We ran r2SCAN+D3(BJ)-ATM on C6H6IP [P21/m] (at 2 GPa) and found that its cell volume per atom is 11.5 Å³ per atom.

When YTiCl6 [Fm-3m] is calculated with LDA, the cell volume per atom is 29.7 Å³ per atom.

When RuAu5 [C2/m] is calculated with PET-OMat-S (machine-learned potential), the cell volume per atom is 17.3 Å³ per atom.

We ran r2SCAN on URe2 [Cmcm] (+3% biaxial strain in the (001) plane) and found that its cell volume per atom is 18.3 Å³ per atom. As measured, unstrained URe2 (Cmcm) has a volume of 18.12 Å³/atom (diffraction).

We ran LDA on RuB [P-6m2] and found that its cell volume per atom is 9.7 Å³ per atom.

We ran r2SCAN on BaTi2AlO6 [Cm] (uniaxial strain ∥ [001]: -2%) and found that its cell volume per atom is 11.1 Å³ per atom.

When Ga3AlBSb5 [R3m] is calculated with PET-OMat-S (machine-learned potential), the cell volume per atom is 27.7 Å³ per atom.

We ran r2SCAN on In3Al3P5Sb [P3m1] (under biaxial strain of -1.5% in the (10-10) plane) and found that its cell volume per atom is 23.9 Å³ per atom.

We ran r2SCAN on Ta4NbFe [C2/m] and found that its cell volume per atom is 16.8 Å³ per atom.

When InAlBP3 [Imm2] is calculated with r2SCAN, the cell volume per atom is 18.8 Å³ per atom.

We ran r2SCAN+rVV10 on GeSb4Se7 [P-3m1] (at p = 8 GPa) and found that its cell volume per atom is 23.0 Å³ per atom.

When C10H6Br2AgI4N2 [P-1] (at p = 2 GPa) is calculated with r2SCAN+D3(BJ)-ATM, the cell volume per atom is 16.3 Å³ per atom.